Simulation summary

Crystal; Space group; System; Theory; Remark; Result; observed
CsCo2P2; I4/mmm; (100) surface, 7.3 Å film; r2SCAN; -; net magnetic moment μ 0.19 Bohr magnetons per atom; -
CaCu₂Si; No. 166; (101̄0) surface plane, film thickness 7.1 Å; HSE06; -; theoretical band gap Eg 0.00 eV; -
Ti3W2Zn; P4/mmm; (110) surface, 4.5 Å film; HSE06; -; electronic density of states near the Fermi level (within about 0.2 eV) 0.944 states/eV per atom; -
Ag₂SiTe₃; No. 9; -; HISS+SOC; -; theoretical band gap Eg 1.13 eV; -
Cd₃B₂O₆; No. 2; neutral cadmium vacancy (V_Cd) (site 3 of 3), calculated in a cell of 44 atoms; r2SCAN; -; "average outward breathing displacement of the defect's nearest neighbours 0.225 Å; greatest distance moved by any host atom 0.478 Å"; -
KAcSeTe; R3m; (11-20) surface, 7.0 Å film; HSE06; -; γ_surf 0.59 J/m²; -
Ba₄Cd₂AsP₃; No. 8; -; PBEsol; doubtful: two programs disagree under PBEsol; direction-averaged hole mass mh (harmonic mean) 0.431 m₀; -
PdAu₅In₂; No. 55; neutral gold vacancy (V_Au) (site 3 of 3), calculated in a cell of 32 atoms; r2SCAN; -; electronic density of states near the Fermi level (within about 0.4 eV) 0.333 states/eV per atom; -
EuH2; Pnma; (010) surface, 7.3 Å film; r2SCAN; -; theoretical band gap Eg 0.32 eV; bulk EuH2 (Pnma): band gap = 1.85 eV (optical absorption)
Mg14NiSn; Amm2; neutral Sn interstitial, 32-atom cell; LAK; -; electronic density of states near the Fermi level (within about 0.4 eV) 0.369 states/eV per atom; -
Pd₂AuBi; No. 225; (1 1 0) surface plane, film thickness 4.6 Å; HISS; -; theoretical band gap Eg 0.00 eV; -
BaPbIn4O8; P2/m; -; r2SCAN; -; ΔEf -1.79 eV atom⁻¹; -
Ti₂SnS₄Te₂; No. 8; -; HSE06+D3(BJ); -; ΔEf -0.95 eV atom⁻¹; -
Hf₂ZrSnSe₈; No. 10; neutral tin antisite on the hafnium site (Sn_Hf) (site 2 of 2), 24-site supercell, all Δμ = 0 relative to the elemental phases; optB88-vdW; doubtful: it includes the strain energy of another functional's geometry; defect formation enthalpy ΔHf 3.59 eV; -
Ti₃Te₂Se; No. 12; -; r²SCAN+D3(BJ); -; ΔEf -0.94 eV atom⁻¹; -
MgCdSi2P4; I-4; Ga substituting for Cd, 1 in 4; SevenNet-l3i5 (machine-learned potential); -; ΔE_sub 0.01 eV; -
ScNbP; No. 62; (0 1 0) surface plane, film thickness 3.5 Å; r2SCAN; -; vacuum work function 3.20 eV; -
Zr8C5N3; R-3m; -; PBEsol; -; ΔEf -1.35 eV atom⁻¹; -
TiFe₂Co₅; No. 139; (1 0 0) surface plane, film thickness 7.7 Å; PBEsol; doubtful; "electronic density of states near the Fermi level (within about 0.2 eV) 0.966 states/eV per atom; spin polarization ratio near the Fermi energy -56.86 %; maximum site-projected spin moment 2.902 μB"; -
MnPt₂Al; No. 123; -; PBEsol; not the ground state; "a-axis lattice constant 2.846 Å; lattice constant c 7.044 Å; D_calc 13.74 g cm⁻³; average nearest-neighbor distance ⟨dNN⟩ 2.644 Å; shortest interatomic contact 2.614 Å"; -
β-InSe; -; substitutional carbon on the indium site (C_In), 1 of 16 replaced; r²SCAN+rVV10; -; ΔE_sub 5.49 eV; -
MgPd₉Cu₂; No. 123; neutral copper vacancy (V_Cu), 48-site supercell, all Δμ = 0 relative to the elemental phases; PBEsol; -; defect formation enthalpy ΔHf 1.61 eV; -
Al₈PAs₅Sb₂; No. 8; neutral aluminum vacancy (V_Al) (site 3 of 8), calculated in a cell of 32 atoms; AM05; doubtful; net spin magnetic moment per cell 1.038 μB; -
Mn3WO6; R-3; neutral O interstitial, 40-atom cell, from the pure elements; r2SCAN; not the ground state; defect formation enthalpy ΔHf -0.94 eV; -
Fe₃Co; No. 129; -; r2SCAN; -; cell volume per atom 11.5 A^3/atom; -
rock-salt SnTe; No. 225; substitutional nickel on the tin site (Ni_Sn), 1 of 16 replaced; PBEsol; -; ΔE_sub 1.42 eV; -
MnFe2PtNi2; Pm; Li substituting for Ni (next to 6 Fe, 2 Mn, 3 Ni and 1 Pt), 12.5% Li; HSE06; -; "electronic density of states near the Fermi level (within about 0.4 eV) 0.312 states/eV per atom; spin polarization ratio near the Fermi energy -35.12 %; net spin magnetic moment per cell 47.24 μB; maximum site-projected spin moment 3.996 μB"; -
CaZnIn₄; No. 63; (1 1 0) surface plane, film thickness 8.6 Å; r2SCAN; -; vacuum work function 3.71 eV; -
Ti₆In₂N; No. 164; (101̄0) surface plane, film thickness 10.2 Å; PBEsol; -; vacuum work function 4.20 eV; -
PbSnSe₂; No. 65; (0 0 1) surface plane, film thickness 15.1 Å; HISS; -; ionization potential (IP) 4.40 eV; -
CaPb₂SnTe₄; No. 123; -; PBEsol; -; cell volume per atom 32.5 A^3/atom; -
Pt₄Cu₃; No. 139; (1 0 0) surface plane, film thickness 5.4 Å; r2SCAN; -; vacuum work function 5.27 eV; -